{"formula": "rock-salt BaS", "sg": "Fm-3m", "case": "(001) surface, 9.6 Å film", "xc": "PBE", "calculated VBM–CBM gap [eV]": 2.21, "measured": "bulk BaS (rock salt, Fm-3m): band gap = 3.78 eV (indirect)"}
{"formula": "HfTiO4", "sg": "P2/c, No. 13", "xc": "PBE", "enthalpy of formation [eV/atom]": -3.23, "measured": "HfTiO4 (orthorhombic alpha-PbO2 type, disordered, Pbcn): formation enthalpy = -2034 kJ/mol, or -3.513 eV/atom (powder, 298 K, oxide-melt solution calorimetry with tabulated oxide enthalpies)"}